- La16MgNi7Ir8O48 (P-1): r2SCAN+U volume per atom 12.4 Å³/atom
- CaPtSb (Pnma, orthorhombic): r2SCAN+rVV10 Wulff shape elongation 1.01, equilibrium morphology flatness 1.19, Wulff area fraction of the main facet family 34 %, average surface energy γ_avg of the Wulff particle 1.025 J m⁻², ΔEf (5 nm particle) -0.899 eV atom⁻¹, Wulff shape sphericity Ψ 0.95
- Tb3Au2In3 (P-62m): r²SCAN bulk modulus K 79 GPa
- AuGe₄ (Ccce, orthorhombic): r²SCAN volume per atom 19.0 Å³/atom
- ordered MgTe₀.₈S₀.₂ (I4̄m2, tetragonal): the Wannier-Mott model (on r2SCAN's masses and permittivity) (remark: by the Wannier-Mott model) calculated exciton binding energy included in the optical gap 0.10 eV
- (101̄1)-oriented Sr₂PbV₂O₈ surface (R3m, rhombohedral): r2SCAN+U specific surface energy 0.99 J m⁻²
- ordered CdTe₀.₂₅Se₀.₇₅ (Pmm2, orthorhombic): r²SCAN (remark: no self-trapped carrier was found) self-trapping energy for holes 0.00 eV
- NaCl-type LiBr: r²SCAN volume per atom 20.6 Å³/atom; vs measured: volume 20.81 Å³/atom (diffraction)